Ba₃ZnP₂S (P4/mmm), (110) slab, 16.5 Å thin film | PBE | surface energy 0.32 J/m²
InGa₂PAs₂ (Cm) | PBEsol | hole mass (harmonic mean over directions) 0.083 m_e
ThPd (Pnma), (001) surface, 5.8 Å film | r2SCAN | work function 2.92 eV
barium metaniobate (BaNb₂O₆) (P3̄1m) | r2SCAN | volume 15.6 Å³ per atom [expt.: BaNb2O6 (P21/c): volume = 13.86 Å³/atom (diffraction)]